## orthorhombic Ge5SiSn4 [#44], ε_biax = -2% in the (010) plane
DFT-PBEsol results
remark: without LO-TO splitting
highest phonon wavenumber at q = 0 (without LO–TO splitting): 351 1/cm

## rhombohedral Ge3S2Se3Sn2 [#160], pressurized to 1 GPa
DFT (r2SCAN) results
remark: without LO-TO splitting
highest phonon wavenumber at q = 0 (without LO–TO splitting): 257 1/cm

## trigonal Al3AsNP [#156], +2% [1-100] uniaxial strain, lateral dimensions fixed
PET-OMAD-S (machine-learned potential) results
remark: without LO-TO splitting
highest phonon wavenumber at q = 0 (without LO–TO splitting): 670 1/cm

## Ca2AgSi [Fm-3m]
hybrid DFT (HSE06) results
remark: without LO-TO splitting
highest phonon wavenumber at q = 0 (without LO–TO splitting): 215 1/cm

## rhombohedral HS2Ta [#160]
rVV10 results
remark: without LO-TO splitting
highest phonon wavenumber at q = 0 (without LO–TO splitting): 1398 1/cm

## MgZn5S4Se2 [P3m1]
DFT (r2SCAN) results
remark: without LO-TO splitting
highest phonon wavenumber at q = 0 (without LO–TO splitting): 374 1/cm

## Mg3Cd3Se5Te [P3m1]
DFT (r2SCAN) results
remark: without LO-TO splitting
highest phonon wavenumber at q = 0 (without LO–TO splitting): 313 1/cm

## tetragonal InSb [#87], lattice fixed to that of InBi
DFT-PBEsol results
remark: without LO-TO splitting
highest phonon wavenumber at q = 0 (without LO–TO splitting): 118 1/cm
lab value: unstrained InSb (F-43m): highest zone-centre phonon = 179.5 cm⁻¹ (300 K, THz-TDS and far-FTIR reflectivity)

## tetragonal Ru2VZn [#123], ε_[110] = -1%, uniaxial
PET-MAD-S 1.6 (machine-learned potential) results
remark: without LO-TO splitting
highest phonon wavenumber at q = 0 (without LO–TO splitting): 284 1/cm

## hexagonal PdSbSr [#187], +3% [1-100] uniaxial strain, lateral dimensions fixed
hybrid DFT (HSE06) results
remark: without LO-TO splitting
highest phonon wavenumber at q = 0 (without LO–TO splitting): 179 1/cm

## monoclinic CdMg4Se6Zn [#12]
Hartree-Fock results
remark: without LO-TO splitting
highest phonon wavenumber at q = 0 (without LO–TO splitting): 326 1/cm

## Cd2SiTe4 [I-42m]
PET-MAD-S 1.6+D3(BJ) (machine-learned potential) results
remark: without LO-TO splitting
highest phonon wavenumber at q = 0 (without LO–TO splitting): 356 1/cm